Computed values

Experimentally, TlTaS3 (Pnma) has an optical gap of 0.78 eV (at an unstated temperature). With G0W0 from HSE06, we obtain for TlTaS3 (No. 62) (on the r2SCAN structure) a calculated lowest direct bandgap of 1.42 eV. Experiment gives Na2Ga2GeS6 (Fdd2) a band gap of 3.1 eV (orthorhombic). With HSE06+D3, we obtain for Na2Ga2GeS6 (No. 43) a calculated electronic band gap of 4.0 eV. Experiment gives CuFe2O4 (phase not stated) a formation enthalpy of -231.35 kcal/mol (298 K). Calculations on inverse spinel CuFe2O4 (No. 74) with HSE06+D3 (remark: D3 may have made this false) yield a ΔE_f of -1.5 eV/atom. With HSE06+D3, we obtain for cubic perovskite KMnF3 (No. 221) a calculated electronic band gap of 5.1 eV. In experiments on Ti4O7 (P-1), the volume is 10.57 Å³/atom (diffraction). With DFT-PBE, we obtain for Ti4O7 (No. 2) an average volume per atom of 11 Å³/atom. Calculations on TlAgSe2 (P-31m) with r²SCAN0 (remark: it relaxed far from the starting structure) yield a ΔE_f of 0.1 eV/atom. In the lab, AlSb (F-43m) shows a zone-centre TO phonon of 318.8 cm⁻¹ (Raman). With HSE06+D3, we obtain for AlSb (F-43m) a zone-center transverse-optic mode frequency ω_TO of 333 cm^-1. Experimentally, ReCl3 (R-3m) has a formation enthalpy of -264 kJ/mol (298 K). Calculations on ReCl3 (No. 166) with optB88-vdW yield a ΔE_f of -0.9 eV/atom.